- F6 N1 O2 P1 (C2/m), (001) biaxial strain, ε = +1%: HSE06+D3 average volume per atom 12.3 Å3/atom
- zinc gallium selenide (ZnGa₂Se₄) (Fd3̄m), -4.5% strain along [110], no Poisson relaxation: DFT (PBEsol) calculated smallest valence-to-conduction band gap at the same k-point 0.581 eV [measured: unstrained ZnGa2Se4 (defective stannite, I-42m): band gap = 2.44 eV (single crystal, 0 K, temperature-dependent optical absorption)]
- Fe1 V11 (Immm): DFT (PBEsol) (remark: without LO-TO splitting) highest-frequency Γ mode without LO–TO splitting 295 1/cm
- Cd4S2SeTe (P3m1): r2SCAN meta-GGA C33 83.77 GPa, C44 12.78 GPa, polycrystalline Poisson's ratio ν (Hill average) 0.366, polycrystalline longitudinal sound velocity 3.714 km/s, isotropic aggregate VS 1.707 km/s, θD from elastic constants 187.7 K
- As1 C1 Hf2 (P6₃/mmc), (0001) biaxial strain, ε = -2%: HSE06 hybrid DFT calculated bandgap 0.00 eV
- HfTiO4 (P-421m), -0.8% biaxial strain in the (001) plane: PET-MAD-S 1.6 (machine-learned potential) E(ε) − E(0) 1.699 meV atom⁻¹, half-trace of the in-plane stress tensor (compression negative) -3.006 GPa
- Al4 Cu2 Ni1 (Cmmm): r2SCAN meta-GGA density 5.100 g/cc, mean nearest-neighbor separation 2.492 Å, cell parameter a 5.976 Å, lattice parameter b 7.969 Å, lattice parameter c 4.016 Å, average of the 12 shortest interatomic distances from the Ni site 2.610 Å
- rock-salt ScSe (Fm-3m), -1.5% biaxial strain in the (111) plane: DFT (PBEsol) average volume per atom 19.4 Å3/atom [measured: unstrained ScSe (Fm-3m): volume = 20.09 Å³/atom (diffraction)]
- Pd7 Ta1 (Fm3̄m): rSCAN DOS near EF (about ±0.2 eV) 0.720 states/eV per atom
- hafnium diselenide (HfSe₂) (Pnma): MS2 calculated bandgap 0.40 eV [measured: HfSe2 (P-3m1): band gap = 1.1 eV]
- Ca2 Sn1 Te3 (P3̄m1): r2SCAN meta-GGA (remark: doubtful) electron effective mass 0.26 m0
- sodium octafluorotantalate (Na₃TaF₈) (C2/c), at 4 GPa: HSE06 hybrid DFT calculated smallest valence-to-conduction band gap at the same k-point 6.779 eV
- Bi1 Cs1 H1 In1 (P3m1), (0001) biaxial strain, ε = +1%: DFT (PBEsol) absorption edge at α = 10 μm⁻¹ 1.406 eV, reflectivity R(λ = 589 nm) 37.64 %, n at 589 nm 3.698, k (589 nm) 1.284, n at 193 nm 0.624, k (193 nm) 1.419
- Na2Se5 (C2/m): MN15-L calculated smallest valence-to-conduction band gap at the same k-point 1.488 eV
- ordered Ta₀.₂₅Nb₀.₇₅AsSe (C2), at 10 GPa: r²SCAN+SOC DOS near EF (about ±0.4 eV) 0.547 states/eV per atom
- scandium niobate (ScNbO₄) (P4̄m2), using the YNbO₄ cell parameters: WC calculated bandgap 1.82 eV [measured: unstrained ScNbO4 (monoclinic wolframite-type, P2/c): band gap = 4.8 eV (powder, UV-vis diffuse reflectance)]
- Cu2 Ga4 In1 (C2/m): DFT (PBEsol) DOS near EF (about ±0.2 eV) 0.362 states/eV per atom
- double perovskite Sr2AlTaO6 (Fm-3m), -2% uniaxial strain along [110]: r2SCAN meta-GGA calculated bandgap 3.99 eV
- Y5Ti3N8 (I4/mmm), C2/m order with 58% unlike pairs: DFT (PBEsol) bulk modulus B 203 GPa
- La2YAg (I4/mmm): r2SCAN meta-GGA DOS near EF (about ±0.2 eV) 1.130 states/eV per atom
- MnSe (P-3m1), +2% biaxial strain in the (0001) plane: LDA (VWN) total magnetic moment per atom 0.00 Bohr magnetons per atom
- Mo1 O8 W1 Zr1 (Cm): DFT (PBEsol) minimum distance from Zr to its nearest neighbors 2.056 Å, largest Zr–ligand distance in the first coordination shell 2.098 Å
- ordered As₂S₁.₅Te₁.₅, 2D sheet: DFT (PBEsol) (remark: doubtful) harmonic average of the effective mass of holes over crystal directions 0.271 m0
- Ag1 Al2 Cu3 Ir2 (R3m): TPSS calculated bandgap 0.00 eV